DFT results

Within DFT (r2SCAN), CrB-type YGe (Cmcm) (-3.6% uniaxial strain along [100]) is found to have a lowest optical phonon at the zone centre (negative if imaginary) of 109.7 cm⁻¹.
Experiment gives CaMgSn (Pnma) a volume of 26.68 Å³/atom (diffraction). Within DFT (r2SCAN), cubic CaMgSn (F-43m, cubic) is found to have a volume of 30 Å³/atom.
TiAu4 (I4/m) (+0.75% uniaxial strain along [100]) was studied in DFT (r2SCAN) (remark: without LO-TO splitting), where its highest zone-center phonon frequency equals 203 cm-1.
Within DFT-PBEsol, triclinic ZnCdAlGa<sub>3</sub>O<sub>8</sub> (P-1, triclinic) is found to have a formation energy of -1.9 eV/atom.